La2CrRu3P4 in P-4m2 by MACE-MPA-0 (machine-learned potential) (remark: without LO-TO splitting) → top zone-centre optical mode 262 cm^-1
WSSe in Pm by GFN1-xTB (tight binding) (remark: doubtful: it relaxed to a cell whose proportions differ from the given one's by over 8%) → atomic volume 18 Å³ per atom
SnHg2Zn2Se5 in R3m by r2SCAN → E_form -0.4 eV atom⁻¹
In2S3 in Cc by r2SCAN → atomic volume 26 Å³ per atom; vs expt.: In2S3 (R-3c): volume 21.83 Å³/atom (diffraction)
ZnWO4 in Pnc2 by PBEsol → atomic volume 11 Å³ per atom; vs expt.: ZnWO4 (P2/c): volume 11.03 Å³/atom (diffraction)
GaAl2B2Sb5 in R3m, R3m order with 10% unlike pairs by r2SCAN → configurational energy relative to the ordered R3m structure containing 20% unlike pairs 1.999 meV/atom
Pd4Ag in R-3m, -2% uniaxial strain along [11-20] by EAM (force field) → atomic volume 15 Å³ per atom
Pt2TaTe6 in C2/m by r2SCAN+rVV10 → mass density 8.924 g/cm^3, mean NN distance 2.719 Å, unit-cell parameter a 14.16 Å, b lattice parameter 3.948 Å, c-axis lattice parameter 9.113 Å, conventional-cell β 102.5 °
Ca2NiN2 in C2/m, -1% uniaxial strain along [010] by HSE06 → atomic volume 15 Å³ per atom; vs expt.: unstrained Ca2NiN2 (I4/mmm): volume 15.56 Å³/atom (297 K, diffraction)
AgGaGeSe4 in I-4 by vdW-DF-C09 → atomic volume 25 Å³ per atom
LiPdAu3C6N6 in P312 by vdW-DF2 (remark: doubtful: it includes the strain energy of another functional's geometry) → E_form 0.1 eV atom⁻¹
YAuOS in Cmme, +1% biaxial strain in the (001) plane by HSE06 → unit-cell parameter a 5.631 Å, b lattice parameter 5.661 Å, c-axis lattice parameter 8.946 Å, mass density 7.779 g/cm^3, mean NN distance 2.318 Å, minimum first-shell distance around Y 2.258 Å
Sc4NiAu2Ga in R-3m by MACE-MPA-0 (machine-learned potential) → lowest Γ-point phonon frequency excluding acoustic modes (imaginary reported as negative) -25.05 cm^-1
TiVGe4 in F222, +1.6% biaxial strain in the (001) plane by SevenNet-l3i5 (machine-learned potential) → atomic volume 16 Å³ per atom
tetragonal AgGaS2, +1.6% biaxial strain in the (100) plane by HSE06 → theoretical band gap Eg 2.2 eV; vs expt.: unstrained AgGaS2 (I-42d): band gap 2.73 eV
CsGeBiI6 in P312 by B1WC → theoretical band gap Eg 3.2 eV
Co2AlSi2 in P-3m1, -1% biaxial strain in the (0001) plane by revTPSS → electronic DOS in a window of about ±0.2 eV centered on the Fermi energy 0.281 states/eV per atom
MnNi5Zn6 in Immm by BLYP (remark: doubtful: it includes the strain energy of another functional's geometry) → E_form -0.1 eV atom⁻¹
TaCo2 in Fd-3m, at 6 GPa by HISS → total magnetic moment per atom 0.7 μB/atom
tetragonal SrSnO3 by r2SCAN → optical transition energy (median) 9.525 eV
ScZr2Au3Al3 in Amm2 by HSE06 → E_form -0.8 eV atom⁻¹
tetragonal MgF2, +2% biaxial strain in the (110) plane by QSGW → theoretical lowest direct bandgap 13.53 eV; vs expt.: unstrained MgF2 (P42/mnm): optical gap 11.8 eV (single crystal)
Ti7FeN2 in Fm-3m by LDA (VWN) (remark: not the ground state) → theoretical band gap Eg 0.0 eV
HfNiGeSi in P4/nmm by OFR2 → electronic DOS in a window of about ±0.2 eV centered on the Fermi energy 0.535 states/eV per atom